First-principles data

1. amorphous InGaZnO4, O atom (of a hydroxyl; neighbours Zn at 2.00 Å (which has 4 O), In at 2.17 Å (5 O); H at 0.970 Å; 0.97 Å from the defect) at interstitial H (charge +1; as a hydroxyl; nearest metals Zn at 2.4 Å, Ga at 2.5 Å, In at 2.8 Å, In at 2.9 Å and Zn at 2.9 Å): DFT-r2SCAN (remark: not checked against measurements; a learned potential made the glass; includes a lasting rearrangement of the glass; without the cell's charged background, about 0.2 eV higher per unit of positive charge; with the core hole its sign may differ) initial-state ΔBE(O 1s) vs. the O mean in the defect-free film 0.59 eV, O 1s binding energy shift without final-state effects, relative to the same atom in the absence of the defect 1.01 eV
2. aqueous half-reaction [Cu(C3H4N2)(H2O)5]²⁺ + e⁻ ⇌ [Cu(C3H4N2)(H2O)3]⁺ + 2 H2O, ligand, in any protonation state: pyrazole: r2SCAN-D4/SMD//B3LYP-D4 with no outer waters and a literature proton hydration energy (remark: the same calculation in ωB97M-V/SMD missed its lab check; the method's mean absolute error on like measurements is 0.26 V) E⁰ vs. standard hydrogen electrode 0.46 V
3. *SiH2I → *SiHI + *H over Cu(111): harmonic transition-state theory on rev-vdW-DF2 (remark: this method missed its lab check on barriers) log10 of the forward rate constant in s⁻¹ at 200 °C 5.4, log10 of the forward rate constant in s⁻¹ at 300 °C 6.6, log10 of the forward rate constant in s⁻¹ at 400 °C 7.4, log10(k_rev/s⁻¹) at 300 °C, per site at unit coverages 8.6
4. *CH2OH → *HCHO + *H over Mo(321): harmonic transition-state theory on rev-vdW-DF2 (remark: this method missed its lab check on barriers) log10 of the forward rate constant in s⁻¹ at 200 °C 9.0, log10 of the forward rate constant in s⁻¹ at 300 °C 9.7, log10 of the forward rate constant in s⁻¹ at 400 °C 10.1, log10(k_rev/s⁻¹) at 300 °C, per site at unit coverages -1.8
5. CH3O(a) → CH3(a) + O(a) on the (110) face of CsCl-prototype RuSi terminated by both Ru and Si: harmonic transition-state theory on optB88-vdW//rev-vdW-DF2 (remark: the same calculation in rev-vdW-DF2 missed its lab check on barriers; the program warned about an electronic state) log10 of the forward rate constant in s⁻¹ at 200 °C -3.0, log10 of the forward rate constant in s⁻¹ at 300 °C -0.2, log10 of the forward rate constant in s⁻¹ at 400 °C 1.9, log10(k_rev/s⁻¹) at 300 °C, per site at unit coverages -1.4
6. N solute at the (10-12)[1-210] STGB in hcp Ru, at interstitial sites, 5.84 atoms nm⁻² of solute: DFT-r2SCAN shortest N-Ru contact 1.98 Å, Q_Bader of solute N -0.99 e, solute-induced expansion normal to the boundary (relative to the clean boundary) 0.35 Å
7. hydroxylated m-HfO2(-111) slab with 2.3 singly coordinated and 2.3 bridge-bonded OH groups per nm² of surface, surface Hf atom (bonded to 6 O, and to F of the adsorbate; 1.6 Å below the adsorbate-free surface's top heavy atom; one of 2 alike) beside intact adsorbed WF6, adsorbate coverage of 0.76 per nm²: PBEsol ΔSCF on r2SCAN+rVV10 geometries (remark: its lab check passed, but had no case like this; its calibration, in a metal, may not carry over; less sure for a transition metal in a compound) Hf 4f7/2 core-level binding energy (CLBE, from the surface's pre-adsorption vacuum level, aligned to one measured peak) 21.25 eV
8. [Ru(NH2OH)(H2O)5]3+ (solvent: water), octahedral, doublet, ligand bound by 1 amine N, protonated at O on N; ligand, in any protonation state: hydroxylamine: B3LYP-D4/C-PCM with 12 explicit outer waters mean Ru–N_amine distance 2.086 Å, average ruthenium–water bond length 2.061 Å, number of H-bonds donated to outer-shell waters 12, count of accepted hydrogen bonds from outer-sphere water 3
9. Br atom elimination from SnFBr upon gas-phase electron capture to leave the SnF⁻ anion: r2SCAN-D4//ωB97X-D3(BJ) (remark: not checked against measurements) thermochemical threshold at 0 K 2.34 eV
10. Ag2 Al1 Li1 (space group Fm-3m): RPBE unit-cell edge length a 6.421 Å; vs experimental value: a = 6.316 Å (diffraction)
11. thermal ALD-Ir on Ir(111) (precursor Ir(MeCp)(cod), first reactant CH3CH2I, second reactant H2), doses: 10 Pa for 2 s then 100 Pa for 10 s then 100 Pa for 10 s, with 5 s purges, cod: 1,5-cyclooctadiene: a mean-field microkinetic model on rev-vdW-DF2 (worse than guessing on published processes) (remark: this model missed its lab check; the model has no sink for the precursor's carbon, so any that stays limits growth; self-limited growth, with solid C favoured) net growth per cycle (GPC) of Ir at 400 °C 0.48 atoms/nm²
12. Al(CH3CH(CH2)CH3)2(CH2CHCH2) adsorbed on Al/Co-terminated CoAl(110): detailed balance with unit sticking on r2SCAN+rVV10//rev-vdW-DF2 (remark: the same calculation in rev-vdW-DF2 missed its lab check on binding energies; a bond is so stretched that an adsorbate may be little more than its pieces; the program warned about an electronic state; some starts fell apart, so it may be short-lived; the slab's lower magnetic state isn't used) lg(k_des/s⁻¹) at T = 200 °C -17.5, lg(k_des/s⁻¹) at T = 300 °C -11.0, lg(k_des/s⁻¹) at T = 400 °C -6.5
13. B4C (boron carbide) (space group Cm), F_i center: DD-RSH-CAM (remark: a lower state may be missing; this method missed its lab check) most positive stable charge state 1 e, lower end of the stable charge-state range -1 e
14. supported Au_3 cluster on bare θ-TaN(0001), Ta-terminated, energetically preferred flat adsorption geometry: DFT-PBEsol smallest Au-Au separation within the cluster 2.91 Å, closest contact with a surface Ta atom 2.67 Å, net atomic charge summed over the cluster, Bader method -1.89 e, μ_spin(cluster), Hirshfeld 0.0 μ_B, energy to detach the cluster from the support with its shape held frozen (positive if bound) 10.61 eV
15. polar Pca2₁ HfO2 containing Sr on 3.12% of cation sites together with compensating O-site vacancies on 1.56% of O sites, (001) epitaxial film, biaxial strain of -2%, alloy modelled by one Hf31SrO63 SQS, spatially uniform switching by oxygen transit through the metal planes, via Pbcm: r2SCAN+rVV10 average anion displacement relative to the cations 0.670 Å, path-averaged effective charge of an anion -1.98 e
16. single gas-phase pair of neutral Sb and Pt atoms, lowest-energy spin-unrestricted solution found: scalar-relativistic r2SCAN 2M_S at R = 1 Å 1, 2M_S at R = 1.1 Å 1, 2M_S at R = 1.2 Å 3, 2M_S at R = 1.3 Å 3, 2M_S at R = 1.4 Å 1, 2M_S at R = 1.5 Å 1
17. second transition state in the aqueous cleavage of the Si-N bond of Si(NHSiH3)(OSiH3)(OH)-NHSiH3 (a cluster model of silicon oxynitride) by H3PO4, 3 further explicit waters, etchant at 1 mol/L, associative path; at this point: Si-N breaks: B3LYP-D4/C-PCM Si–N_LG distance (LG: leaving group) 2.558 Å, magnitude of the imaginary wavenumber 109 cm⁻¹
18. Ti-alloyed polar Pca2₁ Hf0.5Zr0.5O2 with Ti on 18.8% of cation sites, unstressed, one Hf13Zr13Ti6O64 SQS, uniform polarization inversion, SA-type oxygen displacement across the cation planes, Pbcm structure on the path: DFT-r2SCAN (remark: the same calculation in r2SCAN+rVV10 missed its lab check; real films switch at far lower fields) Ec (intrinsic, max. path slope, forward) 12.9 MV/cm, intrinsic Ec from the steepest slope of the path (backward) 13.4 MV/cm
19. an isolated pair of neutral He and Ba atoms, lowest electronic state found, relative to the separate atoms: scalar-relativistic PBE0 (remark: not checked against measurements) interaction potential at an internuclear distance of 0.1 Å 7459.6 eV, interaction potential at an internuclear distance of 0.125 Å 5172.7 eV, interaction potential at an internuclear distance of 0.15 Å 3794.1 eV, interaction potential at an internuclear distance of 0.2 Å 2260.4 eV, interaction potential at an internuclear distance of 0.25 Å 1442.0 eV, interaction potential at an internuclear distance of 0.3 Å 962.9 eV
20. SiI2OCH(CH2N(CH3)2)(CH3) adsorbed on Ni-terminated δ-Ni2Si(100) (axes b < a < c): rev-vdW-DF2 shortest N-Ni distance (adsorbate N, surface Ni) 2.08 Å, shortest Si-Ni distance (adsorbate Si, surface Ni) 2.17 Å, shortest I-Ni distance (adsorbate I, surface Ni) 2.60 Å, maximum C–C bond distance in the adsorbate 1.53 Å, maximum C–N bond distance in the adsorbate 1.50 Å, r(C–O) within the adsorbate 1.46 Å
21. gaseous TiC6Cl2H14O2 in the saturated vapor over solid Ti2(OiPr)4Cl4, molecular solid crystallizing in P21/c, primitive cell containing 2 formula units: r2SCAN-D4//rev-vdW-DF2 (remark: the same calculation in rev-vdW-DF2 missed its lab check on differences between like compounds; melting and decomposition are ignored; this method overstates metal-organics' vapor pressures, on average over tenfold; a very soft mode may overstate the entropy and pressure) mole fraction in the saturated vapor at a total pressure of 1 Torr 1
22. TiSi2 (titanium disilicide) (space group Fddd), Ru_Si center, rich limits from the elemental reference phases or the onset of spontaneous vacancy formation, neglecting secondary compound phases: PBEsol on r2SCAN geometries (remark: not checked against measurements) defect formation energy of dissolved Ru, Ti-rich chemical potentials, bulk Ru reference 0.56 eV, defect formation energy of dissolved Ru, Si-rich chemical potentials, bulk Ru reference 1.56 eV
23. monoclinic HfO2(001) between Ti3AlC(001) electrodes, Hf atom (bonded to 5 O at 1.97 to 2.29 Å and 1 N at 2.75 Å; bonded to the added N; 2.7 Å into the monoclinic HfO2(001) from the electrode's outer plane) at interstitial N (0.4 Å outside the electrode's outer plane) in a stack: r2SCAN ΔSCF (remark: atoms' shifts narrowly missed their lab check; one small model of the interface; the stack's own moments are left out; a final state screened by an electron from the metal, up to 1 eV under the poorly screened one; the oxide's binding energies are probably too high) Hf 4f core-level shift relative to the free HfF4 molecule (solid BE from EF, molecular BE from E_vac) -8.86 eV
24. elementary step cyclo[C(CH)CHCHCHCH]* → cyclo[C(C)CHCHCHCH]* + H* on the Rh(211) surface: harmonic transition-state theory on RPBE//rev-vdW-DF2 log10 of the forward rate constant in s⁻¹ at 200 °C 11.5, log10 of the forward rate constant in s⁻¹ at 300 °C 11.8, log10 of the forward rate constant in s⁻¹ at 400 °C 12.0, log10(k_rev/s⁻¹) at 300 °C, per site at unit coverages 7.4
25. α-quartz SiO2(0001) surface with 9.7 F atoms/nm², etch step (*O)SiF3 + HF(g) + H2O(g) → *OH + H2O(g) + SiF4(g) (HF breaking the last Si-O back bond, with H2O as the proton's relay; once the site has reacted with 1 HF), cell area 1.44 nm²: rev-vdW-DF2//r2SCAN+rVV10 (remark: not checked against measurements) simultaneous adsorption energy of both reactant molecules (below zero when bound) -0.72 eV, energy of reaction for infinitely separated reactants and products -0.19 eV, energy of reaction from infinitely separated reactants to surface-bound products prior to desorption -1.18 eV, desorption energy E_des of both gas-phase products 0.99 eV
26. amidinate transfer from Al(Me-amd)I* to the Al/Ir-terminated IrAl(110) surface to give AlI* and Me-amd*, Me-amd: N,N'-dimethylacetamidinate: harmonic transition-state theory on r2SCAN+rVV10//rev-vdW-DF2 (remark: the same calculation in rev-vdW-DF2 missed its lab check on barriers; DFT didn't follow the whole path) log10 of the forward rate constant in s⁻¹ at 200 °C 3.6, log10 of the forward rate constant in s⁻¹ at 300 °C 5.0, log10 of the forward rate constant in s⁻¹ at 400 °C 5.9, log10(k_rev/s⁻¹) at 300 °C, per site at unit coverages 10.1
27. dissociation of adsorbed CH2CHC into adsorbed CHCHC and an adsorbed H atom on Si-terminated IrSi(011) (axes b < a < c): harmonic transition-state theory on r2SCAN+rVV10//rev-vdW-DF2 (remark: the same calculation in rev-vdW-DF2 missed its lab check on barriers) log10 of the forward rate constant in s⁻¹ at 200 °C 6.0, log10 of the forward rate constant in s⁻¹ at 300 °C 7.2, log10 of the forward rate constant in s⁻¹ at 400 °C 8.1, log10(k_rev/s⁻¹) at 300 °C, per site at unit coverages 7.0
28. an isolated pair of neutral Li and Se atoms, lowest electronic state found, relative to the separate atoms: scalar-relativistic ωB97M-V (remark: not checked against measurements) interaction potential at an internuclear distance of 0.8 Å 52.70 eV, interaction potential at an internuclear distance of 0.9 Å 34.39 eV, interaction potential at an internuclear distance of 1 Å 23.17 eV, interaction potential at an internuclear distance of 1.1 Å 15.60 eV, interaction potential at an internuclear distance of 1.2 Å 10.19 eV, interaction potential at an internuclear distance of 1.3 Å 6.265 eV
29. C (space group Fd-3m), Be on C's site, net spin 2 μB at charge 0 and 1 μB at charge -1: DD-r2SCAN (remark: the spin is unsure) (1−/0) defect level above the top of the valence band 1.17 eV, (1−/0) defect level below the bottom of the conduction band 4.41 eV
30. amorphous Si3N4 with 4.3 NH2 and 4.3 NH per nm², etch step (*N)Si(OH)3 + H2O(g) → *NH + Si(OH)4(g) (H2O breaking the last Si-N back bond; once the site has reacted with 2 H2O), at the Si that starts bonded to O at 1.62, O at 1.64, O at 1.64 and N at 1.75 Å, whose 1.75 Å bond breaks, 1.16 nm² cell: HSE06-D3(BJ)//r2SCAN+rVV10 with a CCSD(T) cluster correction (remark: not checked against measurements; one patch of a glass that a learned potential made; one site of one small amorphous model; the surface is metastable, as it has a lower form) E_ads of the reactant (negative if bound) -0.45 eV
31. gaseous TiF4, name: titanium tetrafluoride: CCSD(T)//ωB97X-D3(BJ) (remark: not checked against measurements; a large triples correction) anion VDE 2.64 eV
32. InI + O channel of gas-phase InOI dissociation: CCSD(T)//ωB97X-D3(BJ) (remark: not checked against measurements) dissociation energy at 0 K 2.41 eV